Computed values

| Crystal | Symmetry | Case | Functional | Remark | Result | observed |
|---|---|---|---|---|---|---|
| RbCrS$_{2}$O$_{8}$ | P$\bar{3}$ | lattice parameters set to KCrS$_{2}$O$_{8}$ values | PBEsol | doubtful | m$_{e}$* 6.92 m_0 | - |
| La2Zr2O7 | Fd-3m | -1% biaxial strain in the (001) plane | CHGNet 0.3.0 (machine-learned potential) | - | V/N 14.5 Å³ per atom | unstrained La2Zr2O7 (Fd-3m): volume = 14.35 Å³/atom (diffraction) |